| crystal | symmetry | case | functional | remark | result | measured |
|---|---|---|---|---|---|---|
| Sn3GeSi2N8 | R3m, rhombohedral | substitutional C impurity at the N site (CN) (next to 2 Si and 2 Sn), 1 of 16 replaced | r2SCAN+rVV10 | - | theoretical maximum gap around the Fermi energy 0.876 eV; theoretical energy separation between the highest filled and lowest empty states 0.000 eV | - |
| Cu3Nb2O8 | P-1, triclinic | - | PBE0 | not the ground state; doubtful | theoretical maximum gap around the Fermi energy 3.680 eV | Cu3Nb2O8 (P-1): band gap 2.5 eV (film, 145 nm, 295 K, UV-vis absorption edge) |
| RbK2Cu3As2 | R-3m | Bi substituting for As, 1 in 8 | revM11 | - | theoretical maximum gap around the Fermi energy 6.316 eV; theoretical energy separation between the highest filled and lowest empty states 6.316 eV | - |
| Cs2KInBr4 | P2/m | - | MS-PBEl | - | theoretical maximum gap around the Fermi energy 3.287 eV; theoretical energy separation between the highest filled and lowest empty states 3.287 eV | - |
| Li3VOF5 | P1, triclinic | - | DD-RSH-CAM | doubtful | theoretical maximum gap around the Fermi energy 9.409 eV | - |
| BaPbHf2O6 | Amm2, orthorhombic | substitutional Nb impurity at the Hf site (NbHf), 1 of 6 replaced | HSE | - | theoretical maximum gap around the Fermi energy 4.178 eV; theoretical energy separation between the highest filled and lowest empty states 0.000 eV | - |
| Ba3CaFe2O9 | P-3m1, trigonal | substitutional Ni impurity at the Fe site (NiFe), 1 of 6 replaced | HSE | - | theoretical maximum gap around the Fermi energy 1.308 eV; theoretical energy separation between the highest filled and lowest empty states 0.229 eV; net μ_spin per cell 4 μ_B; maximum local spin moment 2.733 μ_B | - |
| scheelite-type YVO4 | I4_1/a, tetragonal | substitutional In impurity at the Y site (In_Y), 1 of 4 replaced | DD-RSH-CAM | - | theoretical maximum gap around the Fermi energy 5.524 eV; theoretical energy separation between the highest filled and lowest empty states 5.524 eV | undoped YVO4 (I41/amd): band gap 3.7 eV (phosphor host, Eu activated) |
| CuAl2AsSe2 | I-4m2, tetragonal | substitutional Sb impurity at the Se site (SbSe), 1 of 10 replaced | GW (G0W0 from r2SCAN) | - | theoretical maximum gap around the Fermi energy 0.600 eV; theoretical energy separation between the highest filled and lowest empty states 0.531 eV | - |
| Ga3Al2NP4 | Cm, monoclinic | substitutional Ge impurity at the P site (GeP) (site 1 of 4), 1 of 12 replaced | HSE | - | theoretical maximum gap around the Fermi energy 1.067 eV; theoretical energy separation between the highest filled and lowest empty states 0.000 eV | - |
| MnCO3 | P2/c, monoclinic | substitutional Sn impurity at the C site (SnC), 1 of 6 replaced | HISS | not the ground state | theoretical maximum gap around the Fermi energy 4.439 eV; theoretical energy separation between the highest filled and lowest empty states 4.439 eV; net μ_spin per cell 30 μ_B; maximum local spin moment 4.446 μ_B | - |
| Sb4STe5 | - | 2D slab | HISS | - | theoretical maximum gap around the Fermi energy 1.191 eV; theoretical energy separation between the highest filled and lowest empty states 1.191 eV | - |
| K4CdCl6 | R-3c | neutral Li interstitial, 44-atom cell | HSE | doubtful: the k-mesh, or the interpolation on it, may be too coarse | theoretical maximum gap around the Fermi energy 4.750 eV | - |
| CsSnF2Br | Cm, monoclinic | neutral F vacancy (VF), 35-atom supercell | B3PW91 | doubtful | theoretical maximum gap around the Fermi energy 2.116 eV | - |
| LaYO3 | P-6m2, hexagonal | - | HSE | - | theoretical maximum gap around the Fermi energy 3.145 eV; theoretical energy separation between the highest filled and lowest empty states 3.145 eV | - |
| TiSi2-type RuAl2 | - | substitutional Te impurity at the Ru site (TeRu), 1 of 8 replaced | PBE0 | - | theoretical maximum gap around the Fermi energy 1.002 eV; theoretical energy separation between the highest filled and lowest empty states 1.002 eV | undoped RuAl2 (Fddd): band gap 0.3 eV (polycrystal, 95% dense, Arrhenius fit of resistivity above 500 K) |
| In4PAs2Sb | P-42m, tetragonal | neutral As on the Sb site (AsSb), 32-atom supercell | HISS | - | theoretical maximum gap around the Fermi energy 0.567 eV; theoretical energy separation between the highest filled and lowest empty states 0.567 eV | - |
| pseudobrookite MgTi2O5 | - | - | LC-ωPBE | - | theoretical maximum gap around the Fermi energy 10.19 eV; theoretical energy separation between the highest filled and lowest empty states 10.19 eV | band gap 3.4 eV (pseudobrookite) |
| Hg2Zn2Se3Te | P-4m2 | neutral F interstitial, 32-atom cell | HSE | - | theoretical maximum gap around the Fermi energy 0.369 eV; theoretical energy separation between the highest filled and lowest empty states 0.000 eV; maximum local spin moment 0.165 μ_B | - |
| K2NiF4-type Ca2SiO4 | - | - | GLLB-SC | - | theoretical maximum gap around the Fermi energy 8.078 eV; theoretical energy separation between the highest filled and lowest empty states 8.078 eV | - |
| NaSrLaF6 | P3, trigonal | substitutional O impurity at the F site (OF) (next to 8 F, 1 La, 1 Na and 2 Sr), with 16.7% oxygen | DD-r2SCANH | doubtful | theoretical maximum gap around the Fermi energy 7.319 eV | - |
| MgHgSe2 | I-42d, tetragonal | neutral Mg vacancy (VMg), 32-atom supercell | HSE | - | theoretical maximum gap around the Fermi energy 1.515 eV; theoretical energy separation between the highest filled and lowest empty states 0.000 eV | - |
| 2H-BaNiO3 | P63/mmc | Rh substituting for Ni, 1 in 6 | LDA | - | theoretical maximum gap around the Fermi energy 0.645 eV; theoretical energy separation between the highest filled and lowest empty states 0.000 eV | - |
| RaHfO3 | Pm-3m, cubic | substitutional Sr impurity at the Ra site (SrRa), 1 of 8 replaced | GGA-PBEsol | - | theoretical maximum gap around the Fermi energy 3.602 eV; theoretical energy separation between the highest filled and lowest empty states 3.602 eV | - |